{"compound": "ZrAgSe₂", "space_group": "P-3m1", "method": "HISS", "average volume per atom [Å^3/atom]": 21.6}
{"compound": "SnAu₂Ag₂Sb", "space_group": "P4mm", "method": "DFT-LDA", "average volume per atom [Å^3/atom]": 19.4}
{"compound": "tetradymite-type Sb2SeTe2", "space_group": "R-3m", "method": "optPBE-vdW", "average volume per atom [Å^3/atom]": 32.5, "measured": "volume 30.32 Å³/atom (302 K, diffraction)"}
{"compound": "Hf₄CB₃", "space_group": "P4/mmm", "method": "LAK", "average volume per atom [Å^3/atom]": 13.9}
{"compound": "ZrPtSn", "space_group": "F-43m", "system": "-1.5% uniaxial strain along [001]", "method": "BEEF-vdW", "average volume per atom [Å^3/atom]": 22.1}
{"compound": "CsS", "space_group": "P-6m2", "method": "DFT-LDA", "average volume per atom [Å^3/atom]": 34.6, "measured": "CsS (Immm): volume 43.97 Å³/atom (diffraction)"}
{"compound": "PbInI₂Br", "space_group": "Cm", "method": "HSE06 hybrid DFT", "average volume per atom [Å^3/atom]": 44.2}
{"compound": "La₄Se₃O", "space_group": "Pm-3m", "method": "DFT-LDA", "average volume per atom [Å^3/atom]": 24.6}
{"compound": "SnCoCdSe₄", "space_group": "I-4", "method": "HSE06 hybrid DFT", "remark": "not the ground state", "average volume per atom [Å^3/atom]": 27.7}
{"compound": "ordered CsNa₀.₅Li₀.₅Te₀.₂₅Se₀.₇₅", "space_group": "Fmm2", "system": "pressure: 3 GPa", "method": "HSE06 hybrid DFT", "average volume per atom [Å^3/atom]": 29.6}
{"compound": "θ-Al2O3", "space_group": "C2/m", "system": "+1.6% uniaxial strain along [100]", "method": "PET-OMAD-S (machine-learned potential)", "average volume per atom [Å^3/atom]": 9.5, "measured": "unstrained Al2O3 (C2/m): volume 9.37 Å³/atom (diffraction)"}
{"compound": "B2 VRu", "space_group": "Pm-3m", "system": "+1.5% biaxial strain in the (110) plane", "method": "DFT (PBEsol)", "average volume per atom [Å^3/atom]": 13.3, "measured": "unstrained VRu (Pm-3m): volume 13.50 Å³/atom (diffraction)"}
{"compound": "cadmium metaniobate", "space_group": "C2/m", "method": "HSE06 hybrid DFT", "average volume per atom [Å^3/atom]": 13.4}
{"compound": "Ta₃P₅", "space_group": "Cmcm", "method": "HISS+SOC", "average volume per atom [Å^3/atom]": 18.4}
{"compound": "ordered Zn₀.₂₅Cd₀.₇₅S₀.₂₅Se₀.₅Te₀.₂₅", "space_group": "P1", "method": "PET-OMat-S (machine-learned potential)", "average volume per atom [Å^3/atom]": 28.7}
{"compound": "Al3As2Sb", "space_group": "P3m1", "system": "+1% biaxial strain in the (0001) plane", "method": "DFT (PBEsol)", "average volume per atom [Å^3/atom]": 25.3}
{"compound": "RhCoAs₂", "space_group": "Pmn2₁", "method": "HSE06 hybrid DFT", "average volume per atom [Å^3/atom]": 14.2}
{"compound": "MgZnSSe", "space_group": "R3m", "system": "+3% biaxial strain in the (10-10) plane", "method": "CHGNet 0.3.0 (machine-learned potential)", "average volume per atom [Å^3/atom]": 23.9}
{"compound": "HfO2", "space_group": "Pca21", "system": "-2% biaxial strain in the (001) plane", "method": "PET-OMAD-S (machine-learned potential)", "average volume per atom [Å^3/atom]": 10.6, "measured": "unstrained HfO2 (P21/c): volume 11.53 Å³/atom (diffraction)"}
{"compound": "Sn₂CdPbS₄", "space_group": "P2/m", "method": "r2SCAN meta-GGA", "average volume per atom [Å^3/atom]": 24.0}
{"compound": "SnCu₂Te₃", "space_group": "Cm", "method": "N12", "average volume per atom [Å^3/atom]": 28.4}
{"compound": "wurtzite cadmium sulphide", "space_group": "P6₃mc", "system": "-2.25% [1-100] uniaxial strain", "method": "HSE06 hybrid DFT", "average volume per atom [Å^3/atom]": 25.3, "measured": "unstrained CdS (P63mc): volume 25.12 Å³/atom (diffraction)"}
{"compound": "Mo3S3SeTe2", "space_group": "Cm", "method": "r2SCAN+D3(BJ)", "average volume per atom [Å^3/atom]": 20.9}
{"compound": "magnesium metaphosphate", "space_group": "C2/m", "method": "rMS-RPBEl", "average volume per atom [Å^3/atom]": 11.9}
{"compound": "Al₃In₄NP₆", "space_group": "R3m", "method": "GFN1-xTB (tight binding)", "average volume per atom [Å^3/atom]": 23.0}
{"compound": "NiMnCo₂B₂", "space_group": "Fmm2", "method": "r2SCAN+rVV10", "average volume per atom [Å^3/atom]": 8.9}
{"compound": "InAuCo₂", "space_group": "P4/mmm", "method": "DFT-LDA", "average volume per atom [Å^3/atom]": 13.7}
{"compound": "TlGaCu₂S₄", "space_group": "I-42m", "method": "r2SCAN+D3(BJ)-ATM", "average volume per atom [Å^3/atom]": 20.1}
{"compound": "ordered Sn₀.₅Ge₀.₂₅Si₀.₂₅", "space_group": "Pmm2", "system": "-1.5% [010] uniaxial strain", "method": "BLYP", "average volume per atom [Å^3/atom]": 30.8}
{"compound": "PdPtLa₂P₂", "space_group": "P-6m2", "method": "r2SCAN meta-GGA", "average volume per atom [Å^3/atom]": 21.2}
{"compound": "ZnB₂GeO₆", "space_group": "R-3", "method": "DFT (PBEsol)", "average volume per atom [Å^3/atom]": 8.8}
{"compound": "GaB2P3", "space_group": "Imm2", "method": "r2SCAN meta-GGA", "average volume per atom [Å^3/atom]": 14.1}